When WSnO5 (space group No. 6) is calculated with SevenNet-0 (machine-learned potential), the frequency of the lowest Γ-point optical mode (negative values denote imaginary frequencies) is 16.80 1/cm.

We ran PBEsol on TlCsAs2F12 (space group No. 2) and found that its elastic Debye temperature θ_D is 154.6 K.

When CrNaSe2 (space group No. 166) is calculated with LDA, the frequency of the lowest Γ-point optical mode (negative values denote imaginary frequencies) is 137.3 1/cm.

We ran PET-OMAD-S (machine-learned potential) on AlB2-type CaSi2 (remark: doubtful: the cell is unstable against strain in DFT) and found that its elastic stiffness c11 is 96.75 GPa, its elastic stiffness c12 is 98.94 GPa, its elastic stiffness c13 is 21.79 GPa, its elastic stiffness c33 is 97.06 GPa and its elastic stiffness c44 is 37.57 GPa.

We ran PBE+D3 on wurtzite ZnS (space group P63mc) (+1.2% biaxial strain in the (0001) plane) and found that its theoretical min. direct gap is 2.202 eV. In the lab, unstrained ZnS (2H, P63mc) shows a band gap of 3.91 eV (2 K, gap at Gamma).

When GeSiO4 (space group No. 150) (9 GPa) is calculated with r2SCAN, the ΔV/V_0 is -14.07 %.

When CuRu (space group No. 166) is calculated with PBE (remark: doubtful: it includes the strain energy of another functional's geometry), the ΔE (vs. Cmmm phase) is -101.6 meV atom⁻¹.

When CuIn4 (space group I4/mmm) (+3% uniaxial strain along [100]) is calculated with PBE, the theoretical bandgap is 0.00 eV.

When MnCdO2 (space group No. 166) (ε_biax = +1.2% in the (0001) plane) is calculated with r2SCAN, the magnetic moment per atom is 1.25 μ_B/atom.

When TiGe (space group No. 216) is calculated with HSE06, the theoretical bandgap is 0.65 eV.

We ran PBEsol on a sheet of MgNiClBr3 and found that its E_vac − E_CBM is 5.36 eV.

We ran HSEsol on chalcopyrite CuGaSe2 (space group I-42d) (-1% uniaxial strain along [110]) and found that its theoretical min. direct gap is 1.290 eV. In experiments on unstrained CuGaSe2 (I-42d), the band gap is 1.64 eV.

We ran PBE on CrW2Ta2Ti (space group No. 12) (+3.6% strain applied along the [100] axis) and found that its average DOS within approximately ±0.2 eV of the Fermi level is 0.447 states/eV per atom.

When Zr2Si3C2Ge3 (space group No. 160) is calculated with PBE, the density ρ is 4.771 g/cm^3, the ⟨d_NN⟩ is 2.205 angstrom, the lattice constant a is 3.339 angstrom, the c-axis lattice parameter is 55.00 angstrom and the mean first-shell distance ⟨R⟩ for the Zr site is 2.540 angstrom.

When a two-dimensional crystal of InTe is calculated with r2SCAN, the ionization energy is 5.65 eV.

When Sn (space group No. 220) is calculated with r2SCAN (remark: doubtful), the volume is 27.6 A^3/atom. Experiment gives Sn (I41/amd) a volume of 27.06 Å³/atom (298 K, diffraction).

We ran HSE06@PBE on hexagonal WO3 (space group No. 191) (-0.5% strain applied along the [11-20] axis) and found that its theoretical bandgap is 2.17 eV. In experiments on WO3 (hexagonal, P6/mmm), the optical gap is 3.17 eV (nanostructure, hydrothermal nanosheet film grown with 20% ethanol, UV-Vis Tauc plot).

When InAlAsSb (space group P3m1) is calculated with rSCAN, the volume is 28.9 A^3/atom.

When α-Bi (ε_biax = +0.75% in the (0001) plane) is calculated with PET-MAD-S 1.6 (machine-learned potential), the energy relative to the unstrained structure is 0.629 meV atom⁻¹ and the average in-plane stress (σ_xx + σ_yy)/2 (tensile > 0) is 0.365 GPa.

When Pb5SiC2 (space group No. 156) (under biaxial strain of +1.5% in the (0001) plane, other dimensions fixed) is calculated with PBEsol, the theoretical bandgap is 0.00 eV.

We ran r2SCAN+D4 on Ga2NSb (space group No. 115) and found that its volume is 18.7 A^3/atom.

We ran PBEsol+D3(BJ) on ZnMg2O3 (space group No. 164) (-0.5% strain applied along the [0001] axis) and found that its frequency of the lowest Γ-point optical mode (negative values denote imaginary frequencies) is 149.6 1/cm, its one-third of the trace of the high-frequency dielectric tensor is 3.747, its directionally averaged long-wavelength refractive index is 1.936 and its birefringence n_∥ − n_⊥ relative to the optic axis is -0.023.

We ran PBE on GeZrO4 (space group No. 166) and found that its hole effective mass (harmonic mean over directions) is 0.973 m_e.

We ran PBE on In5Cu3 (space group No. 6) and found that its average DOS within approximately ±0.2 eV of the Fermi level is 0.346 states/eV per atom.

We ran SevenNet-0 (machine-learned potential) on Mg3Zn5O8 (space group Pm) and found that its volume is 12.3 A^3/atom.

When AlScLu2O6 (space group No. 87) is calculated with SevenNet-0 (machine-learned potential), the volume is 11.1 A^3/atom.

We ran LDA on a two-dimensional crystal of SnSe and found that its frequency of the lowest Γ-point optical mode (negative values denote imaginary frequencies) is 38.24 1/cm.

We ran vdW-DF-cx on a two-dimensional crystal of Mo2SSe3 (uniaxial strain of +1.5% parallel to the shortest primitive vector) (remark: doubtful) and found that its E_vac − E_CBM is 3.88 eV.

When SnOS (space group No. 198) is calculated with PBEsol, the density ρ is 5.923 g/cm^3. In the lab, SnOS (phase not stated) shows a density of 5.31 g/cm³ (experimental, not X-ray).

We ran HSEsol on a two-dimensional crystal of ScInSe3 (remark: doubtful) and found that its E_vac − E_CBM is 4.50 eV.

When Au2Cs2Br3Cl3 (space group No. 42) (ε_biax = -3.6% in the (100) plane) is calculated with PBE, the lattice constant a is 11.33 angstrom, the b is 11.27 angstrom, the c-axis lattice parameter is 10.49 angstrom and the density ρ is 4.984 g/cm^3.

When Al4ZnAg2Pd (space group No. 38) (ε_biax = +0.8% in the (010) plane) is calculated with PBEsol, the average DOS within approximately ±0.2 eV of the Fermi level is 0.248 states/eV per atom and the average in-plane stress (σ_xx + σ_yy)/2 (tensile > 0) is 1.399 GPa.